{"compound": "antifluorite lithium telluride", "system": "P = 4.5 GPa", "method": "PBEsol", "a [Å]": 6.178, "calculated density [g/cm3]": 3.986, "average nearest-neighbor distance ⟨dNN⟩ [Å]": 2.675, "shortest Li–X distance (X in the first shell) [Å]": 2.675, "maximum distance from Li to its first-shell neighbors [Å]": 2.675, "relative change in volume ΔV/V0 [%]": -12.03, "lab value": "Li2Te (antifluorite, Fm-3m) at ambient pressure: a = 6.504 Å; Li2Te (fluorite, Fm-3m) at ambient pressure: density = 3.39 g/cm³ (X-ray)"}
{"compound": "antiperovskite Sr3PbO", "space_group": "Pm-3m", "method": "PET-OMAD-S (machine-learned potential)", "longitudinal wave speed cL in a polycrystal [km/s]": 3.910, "polycrystalline shear wave velocity [km/s]": 2.458, "Debye characteristic temperature from elastic data [K]": 269.2}
{"compound": "In2AlN3", "space_group": "I-4m2", "method": "PBE", "harmonic average of the effective mass of holes over crystal directions [m₀]": 0.169}
{"compound": "rock salt tantalum carbide", "space_group": "Fm-3m", "method": "PW91", "remark": "doubtful", "mean density of states in a window of roughly ±0.4 eV centred on EF [states/eV per atom]": 0.312}
{"compound": "Ca4Te3S", "space_group": "Pm-3m", "method": "SCAN", "mean atomic volume [Å3/atom]": 30.2}
{"compound": "NaPCO", "space_group": "R3m", "method": "LAK", "harmonic average of the effective mass of holes over crystal directions [m₀]": 1.194}
{"compound": "anatase titanium dioxide", "system": "P = 5 GPa", "method": "LDA", "harmonic average of the effective mass of holes over crystal directions [m₀]": 1.318, "lab value": "TiO2 (anatase, I41/amd) at ambient pressure: hole mass = 0.8 m_e"}
{"compound": "iridium (Ir)", "method": "PBE", "mean atomic volume [Å3/atom]": 14.4, "lab value": "volume = 14.15 Å³/atom (diffraction)"}
{"compound": "rock salt barium telluride", "system": "ε_[110] = -1.5%, uniaxial", "method": "HSEsol", "calculated Eg^dir [eV]": 2.525}
{"compound": "marcasite-type osmium diantimonide", "method": "LDA", "harmonic average of the effective mass of holes over crystal directions [m₀]": 0.428}
{"compound": "β-tin", "system": "+1.5% equibiaxial strain in (001)", "method": "SevenNet-0 (machine-learned potential)", "strain energy per atom [meV atom⁻¹]": 2.581, "avg. in-plane stress (+ = tension) [GPa]": 0.929}
{"compound": "Al2PSb", "space_group": "P-4m2", "system": "ε_[110] = +1.2%, uniaxial", "method": "PBE0", "calculated energy gap [eV]": 1.86}
{"compound": "alpha-boron suboxide", "method": "PBEsol", "conduction-band effective mass [m₀]": 0.33}
{"compound": "LiPd2Pb", "space_group": "Fm-3m", "method": "PBEsol", "calculated density [g/cm3]": 10.92, "average nearest-neighbor distance ⟨dNN⟩ [Å]": 2.763, "a [Å]": 6.381, "avg. NN distance at the Pb site (8 neighbors) [Å]": 2.763, "lab value": "a = 6.384 Å (diffraction)"}
{"compound": "elpasolite cesium silver antimony chloride", "system": "+3.6% (111) biaxial strain, out-of-plane dimension fixed", "method": "HSE06@PBE", "calculated energy gap [eV]": 2.39}
{"compound": "rutile-type ruthenium dioxide", "method": "PBE", "mean density of states in a window of roughly ±0.2 eV centred on EF [states/eV per atom]": 0.601}